DFT results

With PBE, we obtain for Pd3Ge2 (space group No. 187) a density of states N(E) averaged over approximately E_F ± 0.2 eV of 0.498 states/eV per atom.
With AM05, we obtain for CoAgCu (space group No. 156) ([11-20], [0001] shear strain component = +4.5%) a density of states N(E) averaged over approximately E_F ± 0.4 eV of 0.870 states/eV per atom and a maximum site-projected spin moment of 1.617 μB.
With PBE+U, we obtain for Ag2MnFeF7 (space group Imma) an a-axis lattice constant of 7.613 Å, a cell parameter along the b axis of 10.77 Å and a lattice constant c of 7.862 Å. Experimentally, it has a = 7.49, b = 10.612, c = 7.731 Å (powder, on the paper's own axes).
With WC, we obtain for Cu6GaSn (space group Pmm2) (+0.8% biaxial strain in the (001) plane) (remark: doubtful: the k-mesh, or the interpolation on it, may be too coarse) a density of states N(E) averaged over approximately E_F ± 0.2 eV of 0.292 states/eV per atom.
With PBE, we obtain for In6MoO12 (space group No. 148) (remark: doubtful: it includes the strain energy of another functional's geometry) an E_form of -1.55 eV per atom.
Calculations on w-BN ((0001)-plane biaxial strain: +1.5%) with PBEsol yield a ΔE vs. the undeformed cell of 8.533 meV/atom and an average in-plane stress (σ_xx + σ_yy)/2 (tensile > 0) of 15.15 GPa.
With PBE, we obtain for Fe6PtPd5 (space group No. 123) ([100] axis strained uniaxially by -0.8%) a density of states N(E) averaged over approximately E_F ± 0.4 eV of 0.763 states/eV per atom, a spin polarization ratio near the Fermi energy of -56.92 %, a maximum site-projected spin moment of 2.938 μB and an applied uniaxial stress (σ > 0 for tension) of -2.191 GPa.
With PET-OMAD-S (machine-learned potential), we obtain for Ta2CP (space group No. 194) a volume of 13.3 Å3/atom.
Calculations on V3PdZn8 (space group No. 123) with PBEsol (remark: not the ground state; doubtful) yield a magnetic moment per atom of 0.05 Bohr magnetons per atom.
Calculations on Fe3Co2Mn (space group P4/mmm) with PET-OMat-S (machine-learned potential) yield an elastic stiffness coefficient c44 of 120.1 GPa, a ν_H of 0.306, a longitudinal sound velocity v_l (polycrystalline) of 6.086 km/s, a transverse acoustic velocity v_T in polycrystalline form of 3.220 km/s and a Debye characteristic temperature from elastic data of 476.8 K.
Calculations on a two-dimensional crystal of In2GaAlSe6 (strained +6% along both in-plane axes) with PBEsol yield a m_h* (harmonic average over directions) of 0.606 m_0, a ΔE vs. the undeformed cell of 29.74 meV/atom and a mean in-plane stress (σ_xx + σ_yy)/2 (negative in compression) of 1.638 N/m.
Calculations on Ti3NbN4 (space group I4/mmm) (+0.5% biaxial strain in the (110) plane) with CHGNet 0.3.0 (machine-learned potential) yield a ΔE vs. the undeformed cell of 0.353 meV/atom and an average in-plane stress (σ_xx + σ_yy)/2 (tensile > 0) of 1.128 GPa.
With PBE, we obtain for Heusler ScNi2In a ρ_calc of 7.412 g/cc, an average distance from each atom to its closest neighbor of 2.722 Å, an a-axis lattice constant of 6.286 Å and a mean bond length between the Ni site and its 8 nearest neighbours of 2.722 Å.
Calculations on Cd3ZnN (space group No. 221) with SCAN yield an E_form of 0.53 eV per atom.
Calculations on cubic SrTiO3 (space group Pm-3m) with PBEsol yield an E_form of -3.24 eV per atom. Experimentally, it has a formation enthalpy of -1653 kJ/mol (perovskite, galvanic cell measurements).
Calculations on PbSnSeTe (space group P4/mmm) (+2% uniaxial strain along [110]) with PBEsol yield an a-axis lattice constant of 4.449 Å, a lattice constant c of 6.193 Å, a ρ_calc of 7.215 g/cc, an average distance from each atom to its closest neighbor of 3.096 Å, a distance from lead to the closest atom in its first coordination shell of 3.096 Å and a largest Pb–ligand distance in the first coordination shell of 3.178 Å.
Calculations on MnCo2Ni3 (space group C2/m) with MACE-MPA-0 (machine-learned potential) (remark: without LO-TO splitting) yield a maximum zone-center phonon frequency (no LO-TO splitting) of 253 1/cm.
Calculations on B4SbAs3 (space group No. 215) with PBEsol yield a ν_H of 0.162, a theoretical Vickers hardness (H_v, empirical model) of 17.03 GPa, a longitudinal sound velocity v_l (polycrystalline) of 7.120 km/s, a transverse acoustic velocity v_T in polycrystalline form of 4.523 km/s and a Debye characteristic temperature from elastic data of 604.8 K.
With PET-OMat-S (machine-learned potential), we obtain for Li2MnN2 (space group No. 164) ([1-100] axis strained uniaxially by -1.5%) a lowest zone-center optical phonon frequency (negative if imaginary) of 293.7 1/cm.
With SevenNet-0 (machine-learned potential), we obtain for Ca2ScVO6 (space group No. 87) ((001)-plane biaxial strain: -2%) a volume of 11.5 Å3/atom.
With r2SCAN, we obtain for ScInN2 (space group R-3m) (at 4 GPa) a lowest zone-center optical phonon frequency (negative if imaginary) of 145.9 1/cm, an average electronic part of the relative permittivity of 8.021, a long-wavelength index of refraction (isotropic average) of 2.832 and an extraordinary minus ordinary refractive index of -0.077.
Calculations on Ga2AlN3 (space group No. 8) ((001)-plane biaxial strain: +0.75%) with MACE-MPA-0 (machine-learned potential) yield a volume of 11.5 Å3/atom.
Calculations on a two-dimensional crystal of TaSnS2Se2 (strained -0.8% along both in-plane axes) with SevenNet-l3i5 (machine-learned potential) yield a ΔE vs. the undeformed cell of 0.909 meV/atom and a mean in-plane stress (σ_xx + σ_yy)/2 (negative in compression) of -0.463 N/m.
Calculations on Ga4SeS3 (space group No. 164) (P-3m1-type order, 17% pairs of dissimilar atoms) with PET-OMat-S+D3(BJ) (machine-learned potential) yield a volume of 22.2 Å3/atom.